InGa2AlN2Sb2 (space group Pm); r2SCAN+SOC; V/N 20.1 Å³ per atom
In2GeBr2I2 (space group C2/m, No. 12); SevenNet-l3i5 (machine-learned potential); V/N 37.3 Å³ per atom
MoPt2 (space group Immm); DFT-PBEsol; V/N 14.9 Å³ per atom [experiment: volume 15.06 Å³/atom (diffraction)]
Fe2PtPd (space group P4/mmm), +0.8% biaxial strain in the (001) plane; DFT (LDA); V/N 13.0 Å³ per atom